[a test of r²SCAN+rVV10's magnetic order (no splitting calculated)] I3V (space group No. 193): mean altermagnetic spin-splitting energy calculated with the HSE06 hybrid functional = 0.000 eV
[r²SCAN+rVV10] GaRbRh2Se6 (space group No. 12): magnetic moment = 0.00 μB per atom
[r²SCAN+rVV10] InSe2Tl (space group No. 194): calculated density = 7.44 g/cm³, E_hull (compound itself excluded from the hull) = 17 meV/atom, cohesive energy = 3.25 eV atom⁻¹ [measured: InSe2Tl (tetragonal, I4/mcm): density 7.18 g/cm³ (single crystal, 293 K)]
[r²SCAN+rVV10] zincblende CaTe: calculated E_gap = 3.30 eV [measured: CaTe (Fm-3m): optical gap 4.1 eV]
[PBE] Ag2PrO4 (space group I41/a): calculated density = 7.16 g/cm³, E_hull (compound itself excluded from the hull) = -23 meV/atom, DOS(EF) = 0.55 per eV per atom
[r2SCAN] NiSe (space group No. 29): maximum spin polarization of the current over all directions = 0.0 %, maximum altermagnetic spin splitting = 0.00 eV, avg. altermagnetic splitting ΔE_avg = 0.000 eV, altermagnetic (AM) stabilisation energy ΔE = min(E_non-AM) − min(EAM) = -35.1 meV per magnetic atom
[r²SCAN+U] Li4Mo5O10 (space group No. 2): calculated E_gap = 1.45 eV
[r2SCAN] RhTi2 (space group No. 140): calculated density = 6.63 g/cm³, E_hull (compound itself excluded from the hull) = 166 meV/atom, cohesive energy = 5.44 eV atom⁻¹, DOS(EF) = 0.61 per eV per atom [measured: RhTi2 (phase not stated): density 6.76 g/cm³]